Computed values

## (010) ordered W0.5Mo0.5Ge2 surface in Cmmm, 4.1 Å slab
DFT-LDA results
electronic DOS in a window of about ±0.2 eV centered on the Fermi energy: 1.211 states/eV per atom

## Cu5Si in P-62m
DFT (r2SCAN) results
electronic DOS in a window of about ±0.2 eV centered on the Fermi energy: 0.307 states/eV per atom

## Cu2HgGeS2Se2 in Fmm2
PET-MAD-S 1.6+D3(BJ) (machine-learned potential) results
remark: without LO-TO splitting
highest optical phonon frequency at Γ: 329 cm⁻¹

## La2Co3NiSi4 in C222, Zn replacing Co (site 1 of 3), substitution level 1/9
hybrid DFT (HSE06) results
remark: doubtful
net spin magnetization integrated over the cell: 14.06 μ_B

## ilmenite CdSnO3 in R-3, Ta substituting for Cd, 1 in 8
PET-OMat-S (machine-learned potential) results
substitutional energy: -2.21 eV

## Cu3AsS4 in P-43m
DFT-LDA results
electronic DOS in a window of about ±0.4 eV centered on the Fermi energy: 0.407 states/eV per atom

## Cu2HgGeS3Te in Cm, Sb replacing Te, substitution level 1/4
DFT (r2SCAN) results
computed gap between the highest occupied and lowest unoccupied levels: 0.000 eV

## (100) LaZr2Ir2 surface in I4/mmm, 4.5 Å slab
optB88-vdW results
workfunction: 3.52 eV

## Ca2AuGa in Amm2
DFT (r2SCAN) results
length of lattice vector a: 4.513 angstrom
b: 4.171 angstrom
c: 10.95 angstrom
density: 5.586 g/cm3
average nearest-neighbor distance ⟨d_NN⟩: 2.879 angstrom
separation of the closest pair of atoms: 2.661 angstrom

## MgVI4 in P2/m
r2SCAN+D3(BJ) results
magnetic moment: 0.50 Bohr magnetons per atom

## Ca2Au4Zn3Sn in P-4m2, neutral Ca-on-Zn antisite defect (5-fold site), 30-atom supercell, referenced to the pure elements
BEEF-vdW results
remark: doubtful: it includes the strain energy of another functional's geometry
formation energy: 1.06 eV

## LuAu3 in Pmmn
DFT (r2SCAN) results
ΔH_f: -0.75 eV per atom

## LaPt3B in Pm
SG4 results
electronic DOS in a window of about ±0.4 eV centered on the Fermi energy: 0.185 states/eV per atom

## CoS in P-3m1, Ni replacing Co, substitution level 1/18
DFT (r2SCAN) results
electronic DOS in a window of about ±0.4 eV centered on the Fermi energy: 0.609 states/eV per atom

## (11-20) Ba3Au surface in R-3m, 6.9 Å slab
hybrid DFT (HSE06) results
workfunction: 2.35 eV

## SbAsO3 in P21/c, freestanding sheet, thickness 1 layer
rVV10 results
electron affinity χ: 2.26 eV

## Lu2Ge2O7 in C2/m
hybrid DFT (HSE06) results
average volume per atom: 13.7 Å^3/atom
experiment: Lu2Ge2O7 (P41212): volume 12.57 Å³/atom (diffraction)

## ZnGa5O8 in I-4m2, neutral Zn-on-Ga antisite defect (4-fold site), 28-atom supercell, referenced to the pure elements
SevenNet-l3i5 (machine-learned potential) results
formation energy: -1.25 eV

## Cs2SrCdAs2 in P-4m2
hybrid DFT (HSE06) results
computed E_gap: 1.25 eV

## In4NP3 in P3m1, neutral P vacancy (site 1 of 3), 32-atom supercell, referenced to the pure elements
hybrid DFT (HSE06) results
remark: doubtful: it includes the strain energy of another functional's geometry
formation energy: 2.30 eV

## portlandite (CaH2O2), neutral Li interstitial, 70-atom supercell, referenced to the pure elements
DFT (PBEsol) results
formation energy: 0.86 eV

## SrHI in P4/nmm
DFT-LDA results
computed direct gap E_g,dir: 3.279 eV

## ordered In0.25Ga0.375Al0.375P in Pm
M11 results
computed largest energy gap near the Fermi level: 6.234 eV
computed gap between the highest occupied and lowest unoccupied levels: 6.234 eV

## BaLaZn4 in P6/mmm
PET-OMAD-S (machine-learned potential) results
VRH shear modulus G: 16.72 GPa
VRH-averaged elastic modulus E: 44.16 GPa
elastic modulus C11: 82.05 GPa
elastic modulus C12: 32.88 GPa
elastic modulus C13: 21.06 GPa
elastic modulus C33: 61.76 GPa

## Ta3TiRh4Cu16 in P-43m
DFT (PBEsol) results
ΔH_f: -0.16 eV per atom

## (110) Mg2Cr2O7 surface in C2/m, 4.9 Å slab
r2SCAN+rVV10 results
workfunction: 5.36 eV

## (100) Ta2NbW2Mo4 surface in C2/m, 19.3 Å slab
SCAN+rVV10 results
remark: doubtful: it includes the strain energy of another functional's geometry
surface energy per unit area: 3.72 J/m2

## ordered FeIrMnAl0.5Ga0.5 in P-4m2
DFT (PBEsol) results
electronic DOS in a window of about ±0.4 eV centered on the Fermi energy: 0.942 states/eV per atom
spin polarization ratio near the Fermi energy: -15.41 %
largest single-site spin moment (m_max): 2.806 μ_B
magnetocrystalline anisotropy energy (MAE, easy axis positive): 0.001 meV per atom
K_MCA (> 0 for an easy axis): 0.016 MJ/m³
m_L (most magnetic element): 0.054 μ_B

## Ni6Zn8Ga in R-3
SOGGA results
electronic DOS in a window of about ±0.4 eV centered on the Fermi energy: 0.520 states/eV per atom

## Ca3Cu2Zn2Sb4 in P-3m1, neutral Cu vacancy, 44-atom cell, from the pure elements
r2SCAN+D3(BJ) results
formation energy: 0.15 eV

## LiBa5Nb4O15 in R-3m, N replacing O (site 1 of 3), substitution level 1/15
DFT (PBEsol) results
electronic DOS in a window of about ±0.4 eV centered on the Fermi energy: 0.000 states/eV per atom

## Sr2ZnNAs in P21/m
DFT (r2SCAN) results
reciprocal of the direction-averaged inverse hole effective mass: 0.246 m_0